First-principles data

TaYZnSrO6 in F-43m; SCAN+rVV10; volume per atom: 12.4 Å^3/atom
AuCuCs2Cl6 in I4/mmm; WC; volume per atom: 26.9 Å^3/atom
Al3Co3Si in R-3m; DFT-HSE06; volume per atom: 12.3 Å^3/atom
Zr3TeS5 in P31m; rev-vdW-DF2; volume per atom: 24.2 Å^3/atom
CoTa2 in I4/mcm, uniaxially strained by -0.8% along [001]; EAM (force field); volume per atom: 15.7 Å^3/atom; vs experimental value: unstrained CoTa2 (I4/mcm): volume 15.49 Å³/atom (diffraction)
In6Sr2Ge in P-3m1; DFT-PBEsol; volume per atom: 26.8 Å^3/atom
VTaTi2N2 in P4mm, ε_biax = -1.5% in the (100) plane; PET-OMat-S (machine-learned potential); volume per atom: 11.9 Å^3/atom
K2MgZrSe3S in C2/m, C2/m order with 44% unlike pairs; PET-OMat-S (machine-learned potential); volume per atom: 26.0 Å^3/atom